First-principles data

formula & theory & average volume per atom [Å³ per atom] & experiment \\
\hline
cubic perovskite BaThO₃ & r2SCAN & 19 & volume 17.98 Å³/atom (diffraction) \\